## hexagonal PdTi6Sb2 (P-62m)
rMS-RPBEl results
calculated band gap: 0.00 eV

## cubic BaFeO3 (Pm-3m), -1.2% biaxial strain in the (111) plane
HSE06 results
net magnetic moment: 0.80 μB per atom
experiment: unstrained BaFeO3 (cubic perovskite, Pm-3m): saturation moment per atom = 0.7 μB (powder, in a saturating field, magnetisation)

## orthorhombic AlPd2Mg2 (Immm)
LDA results
density of states within about 0.2 eV of the Fermi level: 0.374 states/eV per atom

## monoclinic Ac4N2SeO2 (C2/m)
AM05 results
mean electron effective mass: 0.43 electron masses

## rhombohedral Sc2AsSe (R-3m), on the lattice of Sc2AsS
r2SCAN results
resistivity times mean free path, ρλ (in the basal plane): 13.25 10⁻¹⁶ Ω m²
resistivity times mean free path, ρλ (along c): 15.19 10⁻¹⁶ Ω m²

## rhombohedral ordered ZnSe0.8Te0.2 (R3m)
PBEsol results
formation energy: -0.60 eV per atom

## tetragonal Ga4InCuSe8 (P-42m)
PBEsol results
remark: doubtful
hole mass (harmonic mean over directions): 0.969 m_e

## tetragonal InHg2AgSe4 (I-42m)
PET-MAD-S 1.6 (machine-learned potential) results
bulk modulus: 47 GPa

## cubic Co2Mo (Fd-3m)
MS0 results
volume: 12.2 Å³ per atom

## tetragonal KCl2F (P4/mmm), on the lattice of RbCl2F
PBEsol results
lowest optical phonon at the zone centre (negative if imaginary): 57.62 cm⁻¹
mean electronic relative permittivity: 3.070
long-wavelength refractive index (mean over directions): 1.752
birefringence (extraordinary less ordinary index): 0.858

## cubic SnGaCo (F-43m)
r2SCAN results
bulk modulus: 120 GPa

## rhombohedral ThSrBr6 (R-3), -2% biaxial strain in the (0001) plane
PBEsol results
remark: without LO-TO splitting
highest zone-center phonon frequency: 187 cm⁻¹

## orthorhombic GaRuMg (Pmmm), +1.6% biaxial strain in the (100) plane
r2SCAN results
remark: without LO-TO splitting
highest zone-center phonon frequency: 304 cm⁻¹

## BeCdHgSe3 (P3m1)
r2SCAN results
volume: 25.0 Å³ per atom

## orthorhombic GaNaH2 (Cmcm)
PBEsol results
calculated band gap: 1.14 eV

## triclinic SiAsS (P-1), +2.4% uniaxial strain along [100]
r²SCAN+D3(BJ) results
lowest optical phonon at the zone centre (negative if imaginary): 112.3 cm⁻¹

## tetragonal PbZnP2 (I-42d), +1% biaxial strain in the (001) plane
PET-OMat-S+D3(BJ) (machine-learned potential) results
remark: without LO-TO splitting
highest zone-center phonon frequency: 338 cm⁻¹

## monoclinic Sr2Ca2Zn2P2BiSb (Cm)
PBEsol results
remark: doubtful: the gap is so narrow that the bands may be crossed or inverted
calculated band gap: 0.04 eV

## rhombohedral AlIn3PAs3 (R3m), -3% uniaxial strain along [1-100]
MACE-MPA-0 (machine-learned potential) results
energy relative to the unstrained cell: 5.127 meV/atom
uniaxial stress, positive in tension: -1.977 GPa

## InGa3NAs3 (Pm)
r2SCAN results
volume: 20.6 Å³ per atom

## Fe6ZnGe (P4/mmm)
BEEF-vdW results
volume: 12.3 Å³ per atom

## monoclinic AgAuRb2Se2 (C2/m)
r2SCAN results
formation energy: -0.83 eV per atom

## trigonal ordered PbGe0.5Si4.5 (P3m1)
HSE06 results
remark: without LO-TO splitting
highest zone-center phonon frequency: 480 cm⁻¹

## VRh (Cmmm), +1.6% uniaxial strain along [001]
PBEsol results
volume: 13.2 Å³ per atom
experiment: unstrained VRh (P4/mmm): volume = 13.58 Å³/atom (diffraction)

## rhombohedral GaAgNiSr (R3m)
r2SCAN results
density of states within about 0.2 eV of the Fermi level: 0.528 states/eV per atom
mean Fermi velocity: 6.043 10⁵ m/s

## tetragonal Nb4Ta3 (I4/mmm), -1.6% biaxial strain in the (001) plane
HISS+SOC results
volume: 17.7 Å³ per atom

## trigonal Mo2HfSi2C5 (P3m1), on the lattice of TiMo2Si2C5
vdW-DF-cx results
density of states within about 0.2 eV of the Fermi level: 0.353 states/eV per atom

## orthorhombic SnCdCu2Se2S2 (Fmm2)
r²SCAN50 results
volume: 22.8 Å³ per atom

## orthorhombic NbSi2 (niobium disilicide) (Cmcm)
SG4 results
volume: 14.7 Å³ per atom
experiment: NbSi2 (P6222): volume = 14.60 Å³/atom (diffraction)

## tetragonal ZrScGe2As2 (P4mm)
MACE-MPA-0 (machine-learned potential) results
bulk modulus: 82 GPa

## HgTe (P3221), +1% biaxial strain in the (11-20) plane
r2SCAN results
energy relative to the unstrained cell: 0.691 meV/atom
mean in-plane stress, positive in tension: 0.323 GPa

## trigonal WInAlO6 (P312), +2% biaxial strain in the (10-10) plane
BEEF-vdW results
energy relative to the unstrained cell: 9.563 meV/atom
mean in-plane stress, positive in tension: 7.143 GPa